Calculated properties

Calculations on Al2Ga2PSb3 (Amm2) with DFT-PBEsol yield a V/N of 27 Å3/atom. Calculations on tungsten trisulfide (Pm-3m) ((111) plane strained biaxially by +1.2%) with GFN1-xTB (tight binding) (remark: without LO-TO splitting) yield a highest Γ-point phonon frequency of 417 cm^-1. Calculations on β-germanium nitride with DFT-PBEsol yield a V/N of 12 Å3/atom. Calculations on orthorhombic ZnSiN2 (Pna21) (+2% biaxial strain in the (010) plane) with DFT-PBE yield a static relative permittivity of 11. With DFT-PBEsol, we obtain for ordered Ga0.5Al1.5O3 (R-3) (R-3 ordering, 12% unlike pairs) a ΔHf of -2.8 eV/atom. With DFT-PBEsol, we obtain for NaAgB2C2 (P-3m1) (in the CuAgB2C2 lattice) an average DOS within approximately ±0.2 eV of the Fermi level of 0.236 states/eV per atom. Calculations on diopside (CaMgSi2O6) (C2/c) (-2% biaxial strain in the (001) plane) with rigid-ion Morse (force field) yield a V/N of 11 Å3/atom. Experiment gives unstrained CaMgSi2O6 (C2/c) a volume of 10.97 Å³/atom (diffraction). Calculations on titanium orthosilicate (P6_3mc) with HSE03 yield a calculated energy gap of 5.4 eV. Calculations on WMo6 (Fmmm) ((001) plane strained biaxially by +1.5%) with DFT-PBEsol yield a maximum first-shell Mo–neighbour separation r_max of 2.755 Å and an εzz (z normal to the (001) plane) of -1.323 %. With HSE06@PBE, we obtain for ordered Ge1.5Si1.5N4 (P-6) a calculated energy gap of 4.8 eV. Calculations on beta-GaSe (P63/mmc) with PET-OMat-S+D3(BJ) (machine-learned potential) yield a lowest optical-branch frequency at the BZ center (negative for an imaginary mode) of 18.28 cm^-1. With r2SCAN+D3(BJ), we obtain for WMo3S8 (Pmm2) (+1.5% biaxial strain in the (010) plane) a cell parameter a of 3.216 Å, a b of 12.27 Å, a c lattice constant of 5.574 Å, a calculated density of 5.497 g/cm³, a mean nearest-neighbor separation of 2.411 Å and a shortest W–neighbor distance in the first coordination shell of 2.406 Å.